Calculations on interstitial H in Dy6Ni16Ga7 in Fm-3m, No. 225 with DFT-r2SCAN (remark: 4f moments left out) yield a H–host binding energy for a single guest atom of 1.18 eV, a lattice volume expansion due to a single hydrogen interstitial of -3.2 Å^3 and a change in the cell's net magnetic moment due to a single hydrogen interstitial of -1.06 Bohr magnetons.
Calculations on Y2ScNi2 in R-3, No. 148 with DFT-r2SCAN yield a volumetric mass density of 5.37 g/cm3, a decomposition energy (negative if stable) of 24 meV atom⁻¹, a cohesive energy per atom of 4.63 eV/atom and a DOS at the Fermi level of 0.96 per eV per atom.
With DFT-r2SCAN, we obtain for HoMoSiB2 in P21/m, No. 11 (remark: 4f moments left out) a magnetic moment per atom of 0.00 μB/atom.
With DFT-r2SCAN, we obtain for HfNi2Si2 in I4/mmm a formation energy of -0.78 eV/atom.
With DFT-PBE, we obtain for a (100)-oriented surface of LiSe in Fm-3m, No. 225 a work function Φ of 5.74 eV.
With r²SCAN+rVV10, we obtain for Hf2Sb in C2/m, No. 12 a magnetic moment per atom of 0.00 μB/atom.
With our DFT code (r²SCAN), we obtain for MgTe with Na impurities at 10^16.5 cm⁻³, grown at 325 °C under conditions corresponding to 1 on a scale from anion-poor (0) to anion-rich (1) a log10 hole carrier concentration (cm-3) of 15.75, a log10 concentration at the solubility limit (at./cm³) of 16.09 and a thermodynamic supersaturation of 0.0465 eV.
With DFT-r2SCAN, we obtain for SrZn2As2 in P-3m1, No. 164 a volumetric mass density of 5.47 g/cm3, a decomposition energy (negative if stable) of -91 meV atom⁻¹ and a cohesive energy per atom of 2.91 eV/atom.
Calculations on the HO–Si(NH)(O)–CH2–Si–H dimer under +2% strain with Quantum ESPRESSO (PBE, equivalent core) yield a ΔE_B(O 1s) of 0.56 eV and a Si 2p chemical shift for the left atom of 3.30 eV.
Calculations on the HS–Si(μ-NH)Si–Cl surface dimer (strain ε = +0.5%) with DFT-PBE yield a strain plus steric repulsion energy of 0.64 eV per dimer.
Calculations on Li paired with O in Al4Ga14In18N36 of 10 nm thickness with HSE06 multiphonon and radiative capture in SRH statistics yield a log₁₀ of the Shockley-Read-Hall (SRH) carrier lifetime of -8.58 s.
Calculations on (CH3)2PH on a Si–Si dimer of Si(100) at +2% strain with PySCF (PBE-D3) yield a non-dissociative binding energy of 1.58 eV, a hydrogen transfer barrier of 0.545 eV, a binding energy for dissociative adsorption of 2.51 eV and an energy gain upon dissociation of 0.930 eV.
With our DFT code (r²SCAN), we obtain for CuGaO2:Na,Ag ([Na] = 10^18.5 cm⁻³, [Ag] = 10^20.5 cm⁻³) grown at 950 °C (anion share 1, Cu share 1) a log10 hole carrier concentration (cm-3) of 19.81 and a log10 concentration at the solubility limit (at./cm³) of 20.23.
Calculations on aluminum-doped silicon (9×10¹⁴ cm⁻³) at a strain of +0.36% with effective-mass theory with HSE06 parameters and dopant level yield a dopant binding energy E_B of 43.2 meV and a root-mean-square radius of 2.51 nm.
Calculations on CaMg2Cl6 in R-3, No. 148 with r²SCAN+rVV10 yield a formation energy of -2.40 eV/atom.
With DFT-r2SCAN, we obtain for Na2PbHg3Cl12 in C2/m, No. 12 an average volume per atom of 28.9 Å³/atom.
With DFT-r2SCAN, we obtain for Y2Ru2Al in Immm, No. 71 a decomposition energy (negative if stable) of -9 meV atom⁻¹ and a DOS at the Fermi level of 0.71 per eV per atom.
With DFT-r2SCAN, we obtain for Mg2Cu in Fddd, No. 70 an average volume per atom of 17.6 Å³/atom. In experiments on it, the volume is 18.22 Å³/atom (diffraction).
Calculations on a (001)-oriented surface of HfZrSe in P4/nmm, No. 129 with r²SCAN+rVV10 yield a work function Φ of 3.93 eV.
With DFT-PBE, we obtain for Sc2ZrAl in I4/mmm a volumetric mass density of 4.06 g/cm3, a decomposition energy (negative if stable) of 52 meV atom⁻¹, a cohesive energy per atom of 4.69 eV/atom and a DOS at the Fermi level of 1.17 per eV per atom.
Calculations on a (001)-oriented surface of Y2ZrSb2 in I4/mmm, No. 139 with r²SCAN+rVV10 yield a surface energy γ of 0.76 J/m^2.
With DFT-r2SCAN, we obtain for Mo2As3 in C2/m, No. 12 a magnetic moment per atom of 0.00 μB/atom.
Calculations on Cu/Ir(111), 250 °C, 100 Pa with RPBE (remark: counted from water less hydrogen) yield an energy of O* of 0.74 eV.
With r²SCAN+rVV10, we obtain for Hg2CdZnS4 in Pm, No. 6 an average volume per atom of 23.8 Å³/atom.
With a fit to the RPA's screening (on r²SCAN's bands), we obtain for Cs2CaI4 in I4/mmm, No. 139 a range-separation parameter of 1.12 Å⁻¹.
Calculations on Sc4MgNi2Pd2 in I4/mmm, No. 139 with DFT-r2SCAN yield a formation energy of -0.57 eV/atom.
Calculations on Si: silicon with 1 C, 2 O and 2 H added, structure 321179 with our DFT code (PBEsol) yield an E_rel (start = 0) of -6.89 eV.
With DFT-r2SCAN, we obtain for KBaScGe2O7 in P-1 a magnetic moment per atom of 0.00 μB/atom.
With DFT-r2SCAN, we obtain for ZrGa2 in Cmmm, No. 65 an average volume per atom of 17.7 Å³/atom. In the lab, ZrGa2 (Cmmm) shows a volume of 17.69 Å³/atom (diffraction).
With VASP (PBEsol), we obtain for InAs with 47% GaAs, doped with 10^19.3 cm⁻³ Zn, grown at 500 °C with anion share 0.8 a log10 hole carrier concentration (cm-3) of 19.30, an acceptor binding energy of 0.0181 eV, a log10 concentration at the solubility limit (at./cm³) of 20.34 and a thermodynamic supersaturation of -0.380 eV.
With DFT-r2SCAN, we obtain for a (101)-oriented surface of BaAuGa in Pnma, No. 62 a surface energy γ of 0.43 J/m^2.
With DFT-HSE06, we obtain for Rb2PdAs2 in Cmcm, No. 63 a calculated smallest direct band-gap energy E_g,dir of 1.78 eV.